{"compound": "NiAs2V2O8", "space_group": "P2_1/c", "method": "PBE+U", "magnetic moment [Bohr magnetons per atom]": 0.00}
{"compound": "FeI2", "system": "atomically thin sheet, -1.2% in-plane biaxial strain", "method": "PW91", "magnetic moment [Bohr magnetons per atom]": 1.33}
{"compound": "La2MoN2O2", "space_group": "P-6m2", "system": "pressure: 20 GPa", "method": "DFT (PBEsol)", "remark": "doubtful", "magnetic moment [Bohr magnetons per atom]": 0.14}
{"compound": "full-Heusler CrCo2Al", "system": "+1% (111) biaxial strain", "method": "DFT-LDA", "magnetic moment [Bohr magnetons per atom]": 0.75, "experiment": "unstrained CrCo2Al (Fm-3m): saturation moment per atom = 0.388 μB"}
{"compound": "MgCr2O4", "space_group": "Cmc2_1", "system": "uniaxial [001] strain of +1%", "method": "DFT-LDA", "magnetic moment [Bohr magnetons per atom]": 0.00}
{"compound": "InSbNi2O6", "space_group": "R3", "system": "+1% (0001) biaxial strain", "method": "PW91+U", "magnetic moment [Bohr magnetons per atom]": 0.00}
{"compound": "Fe4N", "space_group": "R-3m", "method": "DFT (PBEsol)", "magnetic moment [Bohr magnetons per atom]": 1.30, "experiment": "Fe4N (Pm-3m): saturation moment per atom = 1.78 μB (0 K, absolute saturation)"}
{"compound": "La3FeAl2O9", "space_group": "P4/mmm", "system": "+3% axial strain along [001] at fixed cross-section", "method": "DFT (PBE)", "magnetic moment [Bohr magnetons per atom]": 0.23}
{"compound": "Ni2VCr3O8", "space_group": "Cm", "method": "r2SCAN meta-GGA", "magnetic moment [Bohr magnetons per atom]": 0.07}
{"compound": "NiBi2SiO6", "space_group": "R3", "method": "DFT (PBEsol)", "magnetic moment [Bohr magnetons per atom]": 0.20}
{"compound": "Mn3Co6Ga2Sn", "space_group": "P-3m1", "method": "DFT (PBE)", "remark": "doubtful", "magnetic moment [Bohr magnetons per atom]": 0.53}
{"compound": "NbTi2O6", "space_group": "P-3m1", "method": "r2SCAN+D3(BJ)-ATM", "magnetic moment [Bohr magnetons per atom]": 0.11}
{"compound": "GaFeO3", "space_group": "R-3", "system": "uniaxial [1-100] strain of -4.5%", "method": "DFT (PBEsol)", "magnetic moment [Bohr magnetons per atom]": 0.00, "experiment": "unstrained GaFeO3 (orthorhombic Pc2_1n, Pna21): saturation moment per atom = 0.09 μB (ceramic, 5 K, vibrating sample magnetometry)"}
{"compound": "Li3Fe3PdO8", "space_group": "R-3m", "method": "HSE06 hybrid DFT", "magnetic moment [Bohr magnetons per atom]": 1.00}
{"compound": "CaMnSSe", "space_group": "Cm", "system": "uniaxial [100] strain of +0.8%", "method": "DFT (PBE)", "magnetic moment [Bohr magnetons per atom]": 0.00}
{"compound": "MnS2", "space_group": "Pa-3", "system": "FM spin arrangement", "method": "r2SCAN meta-GGA", "magnetic moment [Bohr magnetons per atom]": 0.33}
{"compound": "Pd3Fe", "space_group": "R-3m", "method": "optB86b-vdW", "magnetic moment [Bohr magnetons per atom]": 0.94, "experiment": "Pd3Fe (Cu3Au type (L1_2), Pm-3m): saturation moment per atom = 0.975 μB"}
{"compound": "Zn2NiO3", "space_group": "P-3m1", "system": "-2% (0001) biaxial strain", "method": "r2SCAN+rVV10", "magnetic moment [Bohr magnetons per atom]": 0.00}
{"compound": "AgCrS2", "space_group": "P-3m1", "system": "on the lattice of NaCrS2", "method": "HSEsol", "magnetic moment [Bohr magnetons per atom]": 0.75}
{"compound": "PdPt2Ni", "space_group": "Pmmm", "system": "uniaxial [010] strain of -1.2%", "method": "DFT (PBE)", "magnetic moment [Bohr magnetons per atom]": 0.43}
{"compound": "Mn6PbGe", "space_group": "P4/mmm", "method": "revPBE", "remark": "not the ground state", "magnetic moment [Bohr magnetons per atom]": 1.76}
{"compound": "Sb2TaReO8", "space_group": "I-4", "method": "RPBE", "magnetic moment [Bohr magnetons per atom]": 0.08}
{"compound": "CuIn2GeO6", "space_group": "P-6m2", "system": "(0001) biaxial strain, ε_∥ = +2.4%, ε_⊥ = 0", "method": "DFT (PBEsol)", "magnetic moment [Bohr magnetons per atom]": 0.11}
{"compound": "PrPd2Sb2", "space_group": "I4/mmm", "system": "in the unit cell of PrNi2Sb2", "method": "r2SCAN meta-GGA", "magnetic moment [Bohr magnetons per atom]": 0.46}
{"compound": "Al5Co2MnPtAu", "space_group": "Pm", "system": "on the lattice of Al5Co2MnPtNi", "method": "TPSS", "magnetic moment [Bohr magnetons per atom]": 0.20}
{"compound": "MgAg2VF7", "space_group": "Imma", "method": "r2SCAN meta-GGA", "magnetic moment [Bohr magnetons per atom]": 0.00}
{"compound": "VAg3", "space_group": "Pm-3m", "method": "DFT (PBE)", "magnetic moment [Bohr magnetons per atom]": 0.90}
{"compound": "CrNbTe4", "system": "sheet", "method": "DFT-LDA", "magnetic moment [Bohr magnetons per atom]": 0.38}
{"compound": "Fe3Co3Si2", "space_group": "R3m", "system": "+1% (0001) biaxial strain", "method": "BLYP", "magnetic moment [Bohr magnetons per atom]": 1.31, "experiment": "unstrained Fe1.5Co1.5Si (alloy, Fm-3m): saturation moment per atom = 1.405 μB (1.8 K, SQUID magnetometry)"}
{"compound": "RbCoAlF6", "space_group": "Imma", "method": "r2SCAN meta-GGA", "magnetic moment [Bohr magnetons per atom]": 0.00}
{"compound": "La2CrAlO6", "space_group": "R-3", "method": "DFT (PBEsol)", "magnetic moment [Bohr magnetons per atom]": 0.30}
{"compound": "FeNiB", "space_group": "Ima2", "system": "+3.6% (001) biaxial strain", "method": "LDA (VWN)", "magnetic moment [Bohr magnetons per atom]": 0.67}